DFT (PBEsol) predicts that a neutral Hf vacancy in HfZrTaSi6 (P2) (36-atom cell, from the pure elements) has a defect formation enthalpy ΔH_f of 4.5 eV. HSE03 predicts that the (101) surface of La2Sb (P4/nmm) (8.2 Å film) has an electron work function of 2.3 eV. vdW-DF-cx predicts that Ni3RhAl8 intermetallic (Pm-3m) (remark: doubtful: it includes the strain energy of another functional's geometry) has a ΔH_f of -0.5 eV atom⁻¹. r2SCAN+D4 gives the (10-10) surface of LaAg2Zn (R-3m) (7.9 Å film) (remark: doubtful: the cells may differ in a second way, such as a distortion that only some of them made, so their differences needn't come from the stated change) a γ_surf of 1.0 J/m². hybrid DFT (HSE06) gives strontium metaniobate (P-31m) an average volume per atom of 14 Å³ per atom. As measured, SrNb2O6 (P21/c) has a volume of 13.18 Å³/atom (diffraction). DFT (r2SCAN) predicts that the (110) surface of Ta4MoCr (P4/mmm) (11.2 Å film) has an electron work function of 4.7 eV. DFT (r2SCAN) gives a substitutional nickel dopant (NiC) in diamond (carbon) (1 out of 54) an a-axis length of 3.596 Å, a mean dopant-site bond length (CN = 4) of 1.762 Å and a relative change in volume per atom of 2.773 %. r2SCAN+D3(BJ) gives a (100) slab of cadmium tin selenide Cd3SnSe4 (I-42m) (12.5 Å thick film) (remark: doubtful: it includes the strain energy of another functional's geometry) a γ_surf of 0.6 J/m². DFT (PBEsol) gives a silicon-on-phosphorus substitution (SiP) (next to 3 Nb and 3 Ta) in Ta2Nb4As3P3 (C2) (1 out of 9) an energy of substitution of 1.5 eV. DFT (r2SCAN) gives the (10-10) surface of Au7Cu2 (P-62m) (20.0 Å film) an average nearest-neighbour interatomic distance of 2.687 Å, a slab thickness between the outermost nuclei of 18.23 Å and a minimum interatomic distance of 2.589 Å. DFT (r2SCAN) gives Cd substituting for Ga in La2Ag3GaAl4 (P-4m2) (1 in 4) a density of electronic states g(E) within roughly 0.4 eV on either side of the Fermi level of 0.451 states/eV per atom. WC predicts that a (100) slab of TaRh2Zn intermetallic (I4/mmm) (6.1 Å thick film) has a density of electronic states g(E) within roughly 0.2 eV on either side of the Fermi level of 1.002 states/eV per atom. PBEsol+SOC gives the praseodymium iron silicide PrFe2Si2 (I4/mmm) (remark: doubtful: the run may have ended in a false, metastable or unconverged electronic or spin state) a density of electronic states g(E) within roughly 0.2 eV on either side of the Fermi level of 2.360 states/eV per atom and a maximum local spin moment of 0.013 Bohr magnetons. DFT (PBEsol) gives a (101) film of Hf3Zn2In (about 12 Å thick ({301} on the underlying tetragonal axes), with Al for the outermost Zn) a theoretical band gap of 0.0 eV. HSEsol gives Cu2GeS2Te (Imm2) a theoretical band gap of 1.0 eV. MACE-MPA-0+D3(BJ) (machine-learned potential) predicts that Bi6Se2S4Te3 (Cm) has a B_0 of 34 GPa. DFT (r2SCAN) predicts that Ti3Mo2Co intermetallic (P4/mmm) has an average volume per atom of 15 Å³ per atom. PET-OMat-S (machine-learned potential) predicts that Fe4NiAl3 (Cmmm) has an average volume per atom of 12 Å³ per atom. DFT (r2SCAN) predicts that HfZrCSi (P4/mmm) has a density of electronic states g(E) within roughly 0.2 eV on either side of the Fermi level of 0.151 states/eV per atom and a mean magnitude of the group velocity on the Fermi surface of 4.883 10⁵ m/s. hybrid DFT (HSE06) gives a neutral Hf-on-Zn antisite (site 3 of 4) in HfZr2NbZn8 (Cm) (36-atom cell, from the pure elements) (remark: doubtful: it includes the strain energy of another functional's geometry) a defect formation enthalpy ΔH_f of 1.0 eV. PET-OMAD-S (machine-learned potential) gives the potassium sodium strontium bromide KNaSr2Br6 (R3) a ΔH_f of -2.0 eV atom⁻¹. DFT (r2SCAN) predicts that a neutral vacancy on the scandium sublattice (VSc) (20-fold site) in Sc3Fe7Ga2 intermetallic (C2/m) (pure-element reservoirs, 36-atom supercell) has a defect formation enthalpy ΔH_f of 3.6 eV. DFT (r2SCAN) gives a palladium-on-copper substitution (PdCu) (site 1 of 2) in AgCu6In intermetallic (P-6m2) (1 out of 18) an a-axis length of 5.364 Å, a c-axis length of 4.316 Å, a mean dopant-site bond length (CN = 12) of 2.696 Å and a relative change in volume per atom of 1.118 %. DFT (r2SCAN) gives C substituting for Se in zinc-blende CdSe (F-43m) (1 in 16) a theoretical width of the largest electronic gap close to E_F of 0.601 eV and a theoretical electronic gap between occupied and empty levels of 0.000 eV. When undoped CdSe (zincblende, F-43m) is measured, the band gap is 1.7 eV (300 K). GW (G₀W₀@PBE) predicts that a lead-on-tellurium substitution (PbTe) (site 1 of 5) in gallium telluride Ga7Te10 (R32) (1 out of 20) has a theoretical width of the largest electronic gap close to E_F of 0.824 eV. DFT (r2SCAN) gives MnFe5PtCo intermetallic (Amm2) a density of electronic states g(E) within roughly 0.4 eV on either side of the Fermi level of 0.533 states/eV per atom, a degree of spin polarisation around E_F of -46.95 % and a maximum local spin moment of 3.541 Bohr magnetons. DFT (LDA) gives the (100) surface of Mg2CdS2Se (Cmc21) (18.5 Å film) an E_vac − E_VBM of 6.2 eV. MS-PBEl gives a lead-on-indium substitution (PbIn) (site 1 of 2) in indium gallium aluminum arsenide In4GaAlAs6 (C222) (1 out of 8) (remark: doubtful: it includes the strain energy of another functional's geometry) an energy of substitution of 1.1 eV. HLE17 gives a selenium-on-iodine substitution (SeI) in cesium scandium thallium iodide Cs2ScTlI6 (R-3) (1 out of 18) (remark: doubtful: the moment doesn't fit the electron count, so bands are partly filled on this k-mesh) a net μ_spin per cell of 1.109 Bohr magnetons and a maximum local spin moment of 0.435 Bohr magnetons. rev-vdW-DF2 gives a free-standing 2D crystal of magnesium tin oxide MgSn7O8 (Amm2) (2-layer) an average nearest-neighbour interatomic distance of 2.159 Å, a thickness excluding van der Waals radii of 7.248 Å and an average spacing between adjacent layers of 4.847 Å. optB88-vdW gives the molybdenum nickel silicide MoNi2Si2 (P4/mbm) a density of electronic states g(E) within roughly 0.4 eV on either side of the Fermi level of 0.266 states/eV per atom. r2SCAN+rVV10 gives AgMnO4 (P21/c) a theoretical minimum direct band gap of 0.746 eV.